Computed values

compound; space group; case; theory; remark; result; lab value
Sb₄S₃Te₃; P1̄; -; hybrid DFT (HSE06); doubtful: the step to a band edge, which was taken from another method's bands, may not hold here; calculated occupied-unoccupied gap 0.000 eV; -
Pb5S3Se2; C2/m; neutral Pb vacancy (site 2 of 3), 30-atom cell, from the pure elements; SevenNet-l3i5 (machine-learned potential); -; defect formation enthalpy ΔHf 1.44 eV; -
Pt₂SSe₃; Pm; 2D sheet, 1-layer slab; r2SCAN+rVV10; -; cleaving energy 0.35 J m⁻²; -
ferroelectric TaLiO₃; R3c; (112̄0) face, 10.3 Å thick film; rVV10; -; ionization potential (IP) 6.91 eV; -
GeSi₃; P2/m; (0 0 1) face, d_slab = 13.4 Å, hydrogen termination; DFT (PBEsol); -; EA 3.80 eV; -
Sn₃ZrSr₄O₁₂; P4/m; -; DFT (PBE); -; atomic volume 13.8 A^3/atom; -
epsilon-FeSi-type NiSi; -; -; WC; -; near-Fermi-level density of states (DOS, window half-width ≈ 0.2 eV) 0.346 states/eV per atom; -
K₂SbNbO₆; Pmm2; neutral missing O atom (site 5 of 5), 40-site supercell, all Δμ = 0 relative to the elemental phases; WC; doubtful: it includes the strain energy of another functional's geometry; defect formation enthalpy ΔHf 2.85 eV; -
Hf3Ge2SiN8; C2/m; -; DFT (PBEsol); -; calculated band gap 1.18 eV; -
Al₂GaAsSb₂; P3m1; (112̄0) face, 6.4 Å thick film; DFT (PBE); -; "nearest-neighbor distance averaged over all atoms 2.578 Å; geometric slab thickness excluding atomic radii 4.977 Å; shortest interatomic contact 2.450 Å"; -
CoNiO₂; R3̄m; (112̄0) face, 5.6 Å thick film; DFT (r2SCAN); -; calculated band gap 0.00 eV; -
Ga₇As₃PSb₃; P1; -; PET-OMAD-S (machine-learned potential); -; heat of formation -0.22 eV per atom; -
Sn₃PtP₂; P1; Ge on the P site (site 1 of 4), 12.5% Ge-doped; DFT (PBEsol); -; near-Fermi-level density of states (DOS, window half-width ≈ 0.4 eV) 0.247 states/eV per atom; -
SnSSe; P3m1; sheet, 1 layer; DFT (LDA); doubtful; ionization potential (IP) 6.44 eV; -
C₂AsPTe; -; 2D sheet; DFT (PBE); doubtful: it includes the strain energy of another functional's geometry; heat of formation 0.79 eV per atom; -
SnGeSeTe; R3m; (112̄0) face, 6.4 Å thick film; hybrid DFT (HSE06); -; EA 4.11 eV; -
D019 Ni₃Zr; -; -; DFT (PBEsol); -; near-Fermi-level density of states (DOS, window half-width ≈ 0.4 eV) 0.350 states/eV per atom; -
Mn₈Zr₃Hf; P3m1; -; DFT (r2SCAN); doubtful: it includes the strain energy of another functional's geometry; ΔH_mix relative to ZrMn₂ (P63/mmc) and HfMn₂ (P63/mmc) -15.83 meV per atom; -
VTiZrN₃; P3m1; (112̄0) face, 6.1 Å thick film; DFT (PBEsol); -; surface energy 2.56 J m⁻²; -
Mo; -; -; PW91; -; "near-Fermi-level density of states (DOS, window half-width ≈ 0.2 eV) 0.641 states/eV per atom; average Fermi velocity 7.798 10⁵ m/s"; -
CuIr; P6̄m2; neutral H interstitial, Cu-rich limit, 36-atom supercell; PET-OMat-S (machine-learned potential); -; defect formation enthalpy ΔHf 0.31 eV; -
α′-Ag3In; Pm-3m; -; DFT (PBE); -; "lattice constant a 4.235 Å; ρ 9.582 g/cm³; nearest-neighbor distance averaged over all atoms 2.995 Å; shortest interatomic contact 2.995 Å"; a = 4.144 Å (diffraction)
Ru₉W₂Ta; P3̄m1; -; DFT (PBE); -; near-Fermi-level density of states (DOS, window half-width ≈ 0.4 eV) 0.941 states/eV per atom; -
AgO₄I; I4̄2m; (1 1 0) face, 14.7 Å thick film; HSE06@PBE; -; calculated lowest direct band-gap energy E_dir 2.309 eV; -
NiY; -; (001) slab, approximately 11 Å thick, with Al on the outermost Ni sites; DFT (PBEsol); -; work function Φ 3.52 eV; -
ZrO2; P42/nmc; (100) surface, 10.7 Å film; SCAN; -; ionization potential (IP) 5.88 eV; -
B82-AlZr₂; P6₃/mmc; (112̄0) face, 7.3 Å thick film; DFT (PBE); -; near-Fermi-level density of states (DOS, window half-width ≈ 0.2 eV) 1.282 states/eV per atom; -
In₄Se₃S; -; Cd on the In site (site 4 of 4) in a sheet, 6.25% Cd-doped; DFT (PBEsol); doubtful; ionization potential (IP) 5.82 eV; -
Fe₂SrAs₂; I4/mmm; (1 0 1) face, 7.4 Å thick film; SevenNet-0 (machine-learned potential); -; surface energy 0.92 J m⁻²; -
GaInSeTe; Cm; 2D sheet, 2-layer slab; DFT (LDA); doubtful; EA 4.40 eV; -
thortveitite-type V₂Cd₂O₇; -; -; PET-OMat-S (machine-learned potential); -; bulk modulus 81 GPa; -
3R-WS₂; R3m; 2D sheet, 2-layer slab; DFT (LDA); doubtful; EA 4.11 eV; -